How well do first-principles methods describe β-Lu2Si2O7?

Young's modulus. Calculations give 174.3 GPa with SevenNet-l3i5 (machine-learned potential), 172 GPa with DFT-PBEsol, 183.9 GPa with MACE-MPA-0 (machine-learned potential), 157.4 GPa with PET-OMAD-S (machine-learned potential), 167.6 GPa with SevenNet-0 (machine-learned potential), 152.4 GPa with CHGNet 0.3.0 (machine-learned potential) and 184 GPa with DFT-r2SCAN. Experiment gives 178 GPa and 198 GPa (beta (type C), ceramic, 300 K, nanoindentation).

Band gap. Calculations give 4.61 eV with v2-sregTM, 4.61 eV with DFT-PBEsol, 5.19 eV with SCAN, 5.14 eV with SCAN+rVV10, 6.24 eV with r2SCANh, 6.52 eV with DFT-HSE06, 7.60 eV with GW (G₀W₀@r2SCAN), 7.25 eV with PBE0, 8.04 eV with an optimally tuned hybrid with spin-orbit coupling, 4.54 eV with DFT (LDA), 7.33 eV with mBJ, 7.04 eV with PBEsol0, 4.89 eV with PBE+U and 5.09 eV with MS2. Measurements give 7.15 eV (optical gap, 10 K, exciton peak in synchrotron VUV luminescence excitation).

Thermal expansion at 300 K. Calculations give 2.3 10⁻⁶/K with fully quasi-harmonic phonons in HSE06 (with r2SCAN's k-mesh correction), 1.9 10⁻⁶/K with PBEsol, quasi-harmonic to first order, 1.331 10⁻⁶/K with DFT-PBEsol, -1.973 10⁻⁶/K with PET-OMAD-S (machine-learned potential), 2.3 10⁻⁶/K with first-order quasi-harmonic phonons in HSE06 (with r2SCAN's k-mesh correction), 2 10⁻⁶/K with DFT-r2SCAN, 2.1 10⁻⁶/K with r2SCAN, fully quasi-harmonic and 2 10⁻⁶/K with r2SCAN, quasi-harmonic to first order. Measurements give 5.4 10⁻⁶/K (polycrystal, 295 to 1523 K, dilatometry up to 1250 °C).

Volume. Calculations give 12.52 Å³/atom with MACE-MPA-0+D3(BJ) (machine-learned potential), 12.72 Å³/atom with PET-OMAD-S (machine-learned potential), 12.26 Å³/atom with DFT (LDA), 12.54 Å³/atom with DFT-r2SCAN, 12.62 Å³/atom with DFT-HSE06, 12.62 Å³/atom with r2SCAN-L, 12.69 Å³/atom with PET-OMat-S (machine-learned potential), 12.5 Å³/atom with HISS, 12.71 Å³/atom with SevenNet-0 (machine-learned potential), 12.7 Å³/atom with CHGNet 0.3.0 (machine-learned potential), 12.61 Å³/atom with PBE0, 12.56 Å³/atom with DFT-PBEsol, 12.42 Å³/atom with SCAN+rVV10 and 12.68 Å³/atom with DFT-PBE. Measurements give 12.51 Å³/atom (293 K, diffraction).

Density. Calculations give 6.226 g/cm³ with DFT-PBEsol, 6.07 g/cm³ with DFT-PBE, 6.24 g/cm³ with DFT-r2SCAN, 6.2 g/cm³ with PBE0, 6.25 g/cm³ with r2SCAN+rVV10, 6.26 g/cm³ with r2SCANh and 6.2 g/cm³ with DFT-HSE06. Experiment gives 6.23 g/cm³ (thortveitite type, monoclinic), 6.1 g/cm³ (type C (monoclinic), powder, X-ray density) and 6.02 g/cm³ (type C (monoclinic), powder, 293 K, pycnometer).

Lattice thermal conductivity at 300 K. Calculations give 7.2 W/(m K) with Slack's formula on r2SCAN's elastic constants, 9.22 W/(m K) with Boltzmann equation in r2SCAN, 9.88 W/(m K) with Boltzmann equation in the hybrid HSE06, by the Boltzmann equation in HSE06, 9.1 W/(m K) with DFT-r2SCAN, 8.868 W/(m K) with DFT-PBEsol, 8.309 W/(m K) with PET-MAD-S 1.6 (machine-learned potential) and 7.45 W/(m K) with Boltzmann equation in PET-MAD, on a structure that the potential relaxed and DFT didn't, by the Boltzmann equation in a learned potential. Experiment gives 4.4 W/(m K) (thermal conductivity, 295 K).